Computed values

Crystal, Space group, Case, Method, Calculated smallest direct gap [eV], measured
rutile germanium dioxide, P42/mnm, "(100) face, slab thickness = 4.5 Å", HSE06, 4.304, "bulk GeO2 (rutile, P42/mnm): band gap = 4.68 eV (10 K, optical absorption)"